DFT results

| Crystal | Space group | Case | experiment | Method | Remark | Result |
|---|---|---|---|---|---|---|
| BaSr | Pm-3m | - | - | revPBE | - | density of states within about 0.4 eV of the Fermi energy 1.130 states/eV per atom |
| WMo3Te8 | Pmm2 | neutral missing Te atom (site 2 of 4), 24-atom cell, from the pure elements | - | rev-vdW-DF2 | - | energy of formation 2.89 eV |
| trimolybdenum silicide | Fm-3m | Al atom occupying a Si lattice site, 1 in 8 | - | PET-MAD-S 1.6 (machine-learned potential) | - | substitution energy E_sub -0.20 eV |
| LuGaO3 | C2/m | neutral missing Lu atom, 30-atom cell, from the pure elements | - | SevenNet-l3i5 (machine-learned potential) | - | energy of formation 13.72 eV |
| theta-alumina (100) | - | 17.4 Å film | Al2O3 (phase not stated): electron affinity 1 eV | SCAN | - | E_vac − E_CBM 2.26 eV |
| B20 RuGe (001) | P2_13 | 9.7 Å film | - | LAK | - | work function 4.47 eV |
| Li2MgTl (110) | Fm-3m | 4.7 Å film | - | optB86b-vdW | - | work function 3.51 eV |
| sodium zinc antimonide | P4/nmm | - | volume 24.61 Å³/atom (diffraction) | WC | - | volume 23.7 Å³/atom |
| TiW | Cmmm | (010) surface, 6.8 Å film | - | DFT-PBEsol | - | nearest-neighbor distance averaged over all atoms 2.676 Å; z_max − z_min of the slab's atomic positions 4.546 Å; minimum distance between any two atoms 2.636 Å |
| HfTiMo2C4 (010) | C2/m | 6.2 Å film | - | PET-OMAD-S (machine-learned potential) | - | surface formation energy 3.09 J m-2 |
| Mg2CdZn3O6 | P3m1 | N atom occupying an O lattice site (site 5 of 6), 1 in 18 | - | DFT-PBE | - | net spin magnetisation per cell 1 μB; max. atomic spin moment m_s 0.466 μB |
| TaNbC2 (11-20) | R-3m | 4.7 Å film | - | DFT (LDA) | - | nearest-neighbor distance averaged over all atoms 2.149 Å; z_max − z_min of the slab's atomic positions 3.124 Å; minimum distance between any two atoms 2.096 Å |
| HfSiO4 | Cmmm | (010) surface, 6.5 Å film | - | DFT-PBE | - | E_vac − E_CBM 5.48 eV |
| fluorite calcium fluoride (111) | - | 6.2 Å film | - | DFT-PBEsol | - | nearest-neighbor distance averaged over all atoms 2.328 Å; z_max − z_min of the slab's atomic positions 4.707 Å; minimum distance between any two atoms 2.315 Å |
| NbMo3As4 | Pm | neutral missing Mo atom (site 3 of 3), under -1% of biaxial strain in the (001) plane (on the ordered crystal's own axes), 32-atom cell, from the pure elements | - | DFT-PBEsol | - | energy of formation 1.07 eV |
| B19 MoIr | Pmma | - | - | WC | doubtful: it includes the strain energy of another functional's geometry | E_f -0.33 eV atom⁻¹ |
| fcc rhodium | - | substitutional Pd, 1 in 27 | - | DFT-PBEsol | - | density of states within about 0.4 eV of the Fermi energy 1.369 states/eV per atom |
| ZrV2 | I4_1/amd | under +2.4% of biaxial strain in the (001) plane | - | LAK | doubtful: it relaxed to a cell whose proportions differ from the given one's by over 8% | density of states within about 0.4 eV of the Fermi energy 2.336 states/eV per atom |
| Al6Te3Se2S | - | atomically thin sheet | - | DFT-PBEsol | - | average in-plane Young's modulus of the sheet 63.72 N/m |
| lithium nickel oxide (100) | C2/m | 9.6 Å film | - | DFT-PBE | - | nearest-neighbor distance averaged over all atoms 1.916 Å; z_max − z_min of the slab's atomic positions 9.132 Å; minimum distance between any two atoms 1.838 Å |
| Ta5VC6 | P-3m1 | W substituting for Ta (site 3 of 3), 20% W | - | WC | - | density of states within about 0.4 eV of the Fermi energy 0.402 states/eV per atom |
| rock-salt PbTe | Fm-3m | (110) surface, 9.3 Å film | PbTe (Fm-3m): electron affinity 4.6 eV | DFT-r2SCAN | - | E_vac − E_CBM 3.78 eV |
| hexagonal diamond silicon (0001) | - | 15.8 Å film, hydrogen-capped | bulk Si (Fd-3m): smallest direct gap 3.4 eV (300 K) | DFT (LDA) | - | calculated minimum direct energy gap 1.136 eV |
| Y3ThN4 | Pm-3m | - | - | DFT-PBEsol | - | volume 15.1 Å³/atom |